orthorhombic Co₃In₂Ge₂ (space group Immm, orthorhombic); PET-OMat-S (machine-learned potential); volume per atom 15.6 Å³ per atom
tetragonal AgInS₂; optB88-vdW; volume per atom 25.5 Å³ per atom; vs experimental value: volume 24.16 Å³/atom (diffraction)